Computed values

Task: estimate the MACE-MPA-0 (machine-learned potential) result for CaCoRuGe$_2$ (I-4m2) (uniaxial strain ∥ [001]: +0.8%).
Answer: atomic volume 17.6 A^3/atom

Task: estimate the DFT-r2SCAN result for CsInMo$_2$O$_8$ (P-3m1).
Answer: atomic volume 20.2 A^3/atom

Q: What does DFT-r2SCAN give for HfPtCuIn (P4$_2$/mmc)?
A: The atomic volume is 17.2 A^3/atom.

Q: What does DFT-r2SCAN give for YScZn$_6$ (P4/mmm)?
A: The atomic volume is 17.7 A^3/atom.

Q: What does DFT-PBEsol give for HgSnSe (P3m1)?
A: The atomic volume is 26.3 A^3/atom.

Task: estimate the DFT-PBEsol result for NiCu$_6$In (P-6m2).
Answer: atomic volume 12.3 A^3/atom

Q: What does rigid-ion Morse (force field) give for CaIrO3-type magnesium metagermanate (-1% equibiaxial strain in (100))?
A: The atomic volume is 9.2 A^3/atom.
Experiment gives unstrained MgGeO3 (C2/c) a volume of 10.88 Å³/atom (293 K, diffraction).

Task: estimate the DFT-PBEsol result for BaAl4O7 (C2/c).
Answer: atomic volume 13.8 A^3/atom

Q: What does MACE-MPA-0 (machine-learned potential) give for PtAu$_2$Ni$_4$ (Cmmm)?
A: The atomic volume is 14.1 A^3/atom.

Task: estimate the DFT-r2SCAN result for Ba$_4$NiBiO$_8$ (Cmmm) (uniaxial strain ∥ [001]: +4.5%).
Answer: atomic volume 16.4 A^3/atom

Q: What does DFT-PBEsol give for chalcopyrite cadmium tin diarsenide (I-42d) (-1.5% equibiaxial strain in (001))?
A: The atomic volume is 27.7 A^3/atom.

Q: What does DFT-PBEsol give for IrRh$_2$Fe$_3$Cu$_2$ (Fmmm)?
A: The atomic volume is 12.4 A^3/atom.

Task: estimate the BEEF-vdW result for LaGa$_2$Si$_2$ (P-3m1).
Answer: atomic volume 22.2 A^3/atom

Q: What does SevenNet-0 (machine-learned potential) give for Mn$_2$Ge$_4$SeTe$_5$ (C2/m) (remark: not the ground state)?
A: The atomic volume is 25.8 A^3/atom.

Q: What does DFT-PBEsol give for Nb6MgPd3 (Amm2)?
A: The atomic volume is 16.7 A^3/atom.

Q: What does N12 give for ordered Zr$_{0.5}$Ti$_{0.5}$Co (Fm-3m) (-2.4% equibiaxial strain in (111))?
A: The atomic volume is 14.2 A^3/atom.

Task: estimate the DFT-PBEsol result for Co$_3$Ni$_3$Cu (Cm).
Answer: atomic volume 10.5 A^3/atom

Q: What does DFT-r2SCAN give for zirconium tin carbide MAX phase (P6$_3$/mmc)?
A: The atomic volume is 18.1 A^3/atom.

Task: estimate the Stillinger-Weber (force field) result for ZnHgSSe (P3m1) (-4.5% equibiaxial strain in (10-10)).
Answer: atomic volume 22.8 A^3/atom

Task: estimate the PET-OMat-S (machine-learned potential) result for distorted 1T-niobium(IV) telluride (-0.5% equibiaxial strain in (100)).
Answer: atomic volume 27.1 A^3/atom
In experiments on unstrained NbTe2 (C2/m), the volume is 26.20 Å³/atom (diffraction).

Task: estimate the r²SCAN-L result for V$_2$Cr$_3$ (I4/mmm) (-1% equibiaxial strain in (001)).
Answer: atomic volume 11.8 A^3/atom

Q: What does DFT-HSE06 give for LuHgPb (P6$_3$/mmc) (remark: doubtful: the cell's symmetry or starting geometry may have kept it from a lower structure)?
A: The atomic volume is 25.7 A^3/atom.

Q: What does MACE-MPA-0 (machine-learned potential) give for La$_2$Mo$_4$O$_{15}$ (P2$_1$/c) (-0.5% equibiaxial strain in (001))?
A: The atomic volume is 15.3 A^3/atom.

Q: What does r²SCAN+rVV10 give for Hf$_6$Co$_4$Cu$_5$Au (Amm2) (uniaxial strain ∥ [001]: -1.6%)?
A: The atomic volume is 15.2 A^3/atom.

Q: What does DFT-PBEsol give for BaMg2Ag4 (I4/mmm)?
A: The atomic volume is 21.5 A^3/atom.

Task: estimate the SevenNet-0 (machine-learned potential) result for LuNi$_4$Ga$_2$Al (R-3m).
Answer: atomic volume 14.1 A^3/atom

Task: estimate the DFT-r2SCAN result for Ti$_2$PdNi$_3$Al$_2$ (P3m1).
Answer: atomic volume 13.8 A^3/atom

Task: estimate the MACE-MPA-0 (machine-learned potential) result for Y$_4$PtAl$_3$ (Pmm2) (-3% equibiaxial strain in (010)).
Answer: atomic volume 23.4 A^3/atom

Task: estimate the DFT-HSE06 result for SrBi$_2$TiO$_6$ (R3).
Answer: atomic volume 15.0 A^3/atom

Task: estimate the DFT-r2SCAN result for PdNiCuSb (Pmmm).
Answer: atomic volume 14.4 A^3/atom

Q: What does PET-OMat-S (machine-learned potential) give for TiIrCuIn (F-43m)?
A: The atomic volume is 15.8 A^3/atom.

Task: estimate the HISS result for GeTi$_2$C$_2$Sn (I-4m2).
Answer: atomic volume 16.8 A^3/atom